First-principles data

We ran DFT-r2SCAN on RhNaO3 (Pnma) and found that its maximum local moment m_max is 0.83 μ_B, its μ_0M_s is 0.44 T, its spin polarization ratio at the Fermi energy (absolute value) is 100 % and its energy by which FM order is favored over the best competing order is 27 meV per magnetic atom.
When VTi2NaO6 (Cmcm) is calculated with r2SCAN+rVV10, the maximum local moment m_max is 1.39 μ_B, the μ_0M_s is 0.00 T and the energy by which FM order is favored over the best competing order is -25 meV per magnetic atom.
When Na2Cu2Si4O11 (P-1) is calculated with DFT-PBE, the maximum local moment m_max is 0.61 μ_B, the μ_0M_s is 0.00 T and the energy by which FM order is favored over the best competing order is -34 meV per magnetic atom.
When perovskite CrInO3 is calculated with DFT-r2SCAN, the maximum local moment m_max is 2.38 μ_B, the μ_0M_s is 0.00 T and the energy by which FM order is favored over the best competing order is -23 meV per magnetic atom. Experimentally, it has an ordered moment of 2.5 μB (for Cr, at 1.5 K, by neutron diffraction, on a polycrystal).
We ran DFT-HSE06 on Fe2AgOF5 (Imm2) and found that its maximum local moment m_max is 3.89 μ_B, its μ_0M_s is 0.00 T and its energy by which FM order is favored over the best competing order is -201 meV per magnetic atom.
When Ni4CuO8 (C2/m) is calculated with r2SCAN+U, the maximum local moment m_max is 1.57 μ_B, the μ_0M_s is 0.09 T and the spin polarization ratio at the Fermi energy (absolute value) is 99 %.
We ran DFT-r2SCAN on Ni2EuP2 (I4/mmm) and found that its maximum local moment m_max is 6.63 μ_B, its μ_0M_s is 0.00 T, its spin polarization ratio at the Fermi energy (absolute value) is 0.0 % and its energy by which FM order is favored over the best competing order is -18 meV per magnetic atom.
We ran DFT-PBE on VNiRb2Cl6 (Fm-3m) and found that its maximum local moment m_max is 2.07 μ_B, its μ_0M_s is 0.00 T, its spin polarization ratio at the Fermi energy (absolute value) is 0.0 % and its energy by which FM order is favored over the best competing order is -1.5 meV per magnetic atom.
When VIBr2 (Cmcm) is calculated with r2SCAN+rVV10 (remark: the magnetic order is undecided), the maximum local moment m_max is 1.85 μ_B, the μ_0M_s is 0.19 T and the energy by which FM order is favored over the best competing order is 3 meV per magnetic atom.
We ran r2SCAN+U on Sc2Cr2O7 (C2/m) and found that its maximum local moment m_max is 1.49 μ_B, its μ_0M_s is 0.00 T and its energy by which FM order is favored over the best competing order is -53 meV per magnetic atom.
When ReOCl3 (P42/mnm) is calculated with r2SCAN+rVV10, the maximum local moment m_max is 0.77 μ_B, the μ_0M_s is 0.00 T and the energy by which FM order is favored over the best competing order is -15 meV per magnetic atom.
When FeZr3Sb5 (P63/mcm) is calculated with DFT-r2SCAN, the maximum local moment m_max is 3.10 μ_B, the μ_0M_s is 0.00 T and the spin polarization ratio at the Fermi energy (absolute value) is 0.0 %.